First-principles data

formula  space group  case  functional  calculated lowest direct band-gap energy E_dir [eV]  experiment
rocksalt KCl  -  -  rSCAN  5.676  band gap 8.5 eV (rock-salt, approximate)
3C-SiC  F-43m  +3% biaxial strain in the (111) plane  GW (G₀W₀@PBE)  5.276  unstrained SiC (cubic, F-43m): smallest direct gap 6.0 eV (300 K)
Sc2InN3  P-3m1  +1% [0001] uniaxial strain  GW (G₀W₀@PBE)  3.158  -
Al3InAs4  P-43m  -  revPBE+SOC  1.348  -
half-Heusler NbFeSb  -  sheared by +4.5% between the [001] and [110] axes  B3LYP  2.444  -
W2S3Se  Cm  under 4 GPa  GFN1-xTB (tight binding)  1.812  -
Ge2SSe  Pmn21  -  HSE06@PBE  1.679  Ge2SSe (alloy, Pnma): smallest direct gap 1.38 eV (polarised absorption and photoreflectance)
ZrTi3O8  Cmmm  (010)-plane biaxial strain: -2.4%  PBEsol0  4.328  -